{"compound": "YPbPS", "space_group": "P4/mmm", "method": "RPBE", "calculated electronic band gap [eV]": 0.0}
{"compound": "NaCl-type scandium monosulphide", "method": "PET-OMat-S (machine-learned potential)", "polycrystalline longitudinal elastic wave velocity v_l [km/s]": 6.473, "speed of sound (shear waves, polycrystal) [km/s]": 3.332, "Debye temperature from elastic wave velocities [K]": 425.5}
{"compound": "Sc2O3", "space_group": "R3m", "method": "DFT (PBE)", "lowest q = 0 optical phonon frequency ν_opt (minus sign if imaginary) [cm⁻¹]": 128.5}
{"compound": "Sc2InN3", "space_group": "I4/mmm", "system": "-2.25% uniaxial strain along [001]", "method": "HSE06 hybrid DFT", "calculated electronic band gap [eV]": 1.7}
{"compound": "vanadium(IV) telluride (VTe2)", "system": "2D sheet", "method": "WC", "WF [eV]": 4.6}
{"compound": "Mo4Nb2N3", "space_group": "C2/m", "method": "DFT (PBE)", "near-Fermi-level density of states (DOS, window half-width ≈ 0.2 eV) [states/eV per atom]": 0.629}
{"compound": "Cd2ZnS2Se", "space_group": "Imm2", "system": "biaxial ε_∥ = -2.4%, (010) plane", "method": "DFT (PBE)", "calculated minimum direct band gap [eV]": 0.841}
{"compound": "Hf3GeO8", "space_group": "Immm", "method": "DFT (PBEsol)", "mean atomic volume [Å^3/atom]": 12}
{"compound": "ordered ZnSn0.5Ge0.5O3", "space_group": "C2/m", "system": "uniaxially strained by -2% along [001]", "method": "r2SCAN meta-GGA", "energy relative to the unstrained structure [meV/atom]": 4.100, "uniaxial stress (tension positive) [GPa]": -5.494}
{"compound": "SiO2", "space_group": "Fd-3m", "lab value": "volume = 15.04 Å³/atom (diffraction)", "method": "DFT-LDA", "mean atomic volume [Å^3/atom]": 17}
{"compound": "GeSi5", "space_group": "P2/m", "method": "DFT (PBEsol)", "lowest q = 0 optical phonon frequency ν_opt (minus sign if imaginary) [cm⁻¹]": 78.07}
{"compound": "SrZnSn2O6", "space_group": "P4/mmm", "method": "DFT-LDA", "remark": "doubtful: the gap is so narrow that the bands may be inverted", "electron effective mass [mₑ]": 0.21}